Calculated properties

Al4InSbAs4 (R3m)
functional: HSE06 hybrid DFT
a-axis lattice constant: 4.145 Å
cell parameter along the c axis: 50.88 Å
volumetric mass density: 4.239 g/cm³
nearest-neighbor distance averaged over all atoms: 2.496 Å
shortest Sb nearest-neighbour distance: 2.598 Å
maximum first-shell bond length around antimony: 2.659 Å

Al2ZrN2 (C2/m)
functional: r2SCAN+D3(BJ)
a-axis lattice constant: 5.148 Å
lattice constant b: 2.977 Å
cell parameter along the c axis: 7.684 Å
volumetric mass density: 5.011 g/cm³
nearest-neighbor distance averaged over all atoms: 2.028 Å
mean interatomic distance between zirconium and its 6 nearest neighbouring atoms: 2.382 Å

silver tetrachloroaurate (C2/c), under biaxial strain of +1% in the (001) plane
functional: r2SCAN+D3(BJ)
a-axis lattice constant: 12.55 Å
lattice constant b: 4.108 Å
cell parameter along the c axis: 12.98 Å
volumetric mass density: 5.056 g/cm³
nearest-neighbor distance averaged over all atoms: 2.372 Å
shortest Au nearest-neighbour distance: 2.306 Å
lab value: AgAuCl4 (C2/c): b = 4.101 Å (on the paper's own axes)

Cd5SSe4 (R3m)
functional: HSE06 hybrid DFT
a-axis lattice constant: 4.306 Å
cell parameter along the c axis: 52.80 Å
volumetric mass density: 5.346 g/cm³
nearest-neighbor distance averaged over all atoms: 2.624 Å

CdZnSSe (Cm), under biaxial strain of +1% in the (001) plane
functional: r2SCAN meta-GGA
a-axis lattice constant: 15.27 Å
lattice constant b: 4.089 Å
cell parameter along the c axis: 7.051 Å
volumetric mass density: 4.952 g/cm³
nearest-neighbor distance averaged over all atoms: 2.431 Å
shortest S nearest-neighbour distance: 2.320 Å

Cu2Ir (C2/m)
functional: DFT (PBEsol)
a-axis lattice constant: 8.145 Å
lattice constant b: 3.715 Å
cell parameter along the c axis: 5.153 Å
volumetric mass density: 14.26 g/cm³
nearest-neighbor distance averaged over all atoms: 2.559 Å
β (conventional cell): 107.4 deg

Hg3K3Rb3Te2Se (Imm2), at p = 3 GPa
functional: r2SCAN meta-GGA
a-axis lattice constant: 5.625 Å
lattice constant b: 16.93 Å
cell parameter along the c axis: 8.024 Å
volumetric mass density: 5.692 g/cm³
nearest-neighbor distance averaged over all atoms: 3.374 Å
shortest Rb nearest-neighbour distance: 3.309 Å

pyrite-type SiN2, [111] axis strained uniaxially by -2%
functional: r2SCAN meta-GGA
a-axis lattice constant: 4.416 Å
volumetric mass density: 4.328 g/cm³
nearest-neighbor distance averaged over all atoms: 1.603 Å
shortest N nearest-neighbour distance: 1.461 Å
maximum first-shell bond length around nitrogen: 1.469 Å
average Poisson strain: 0.185 %
lab value: unstrained SiN2 (Pa-3): a = 4.437 Å

Zn2Pt2La (Fmmm)
functional: r2SCAN meta-GGA
a-axis lattice constant: 5.717 Å
lattice constant b: 5.744 Å
cell parameter along the c axis: 11.83 Å
volumetric mass density: 11.28 g/cm³
nearest-neighbor distance averaged over all atoms: 2.697 Å
mean interatomic distance between zinc and its 8 nearest neighbouring atoms: 2.722 Å

Sn3GeSe4 (Pm), [010] axis strained uniaxially by -0.75%
functional: r2SCAN+rVV10
a-axis lattice constant: 4.606 Å
lattice constant b: 4.012 Å
cell parameter along the c axis: 11.41 Å
volumetric mass density: 5.862 g/cm³
nearest-neighbor distance averaged over all atoms: 2.677 Å
shortest Se nearest-neighbour distance: 2.547 Å

Ga2AsSb (P-4m2)
functional: r2SCAN meta-GGA
a-axis lattice constant: 4.179 Å
cell parameter along the c axis: 11.78 Å
volumetric mass density: 5.426 g/cm³
nearest-neighbor distance averaged over all atoms: 2.542 Å
shortest Ga nearest-neighbour distance: 2.496 Å
maximum first-shell bond length around gallium: 2.619 Å

Zr3HfO (Pm-3m)
functional: r2SCAN meta-GGA
a-axis lattice constant: 4.534 Å
volumetric mass density: 8.339 g/cm³
nearest-neighbor distance averaged over all atoms: 2.455 Å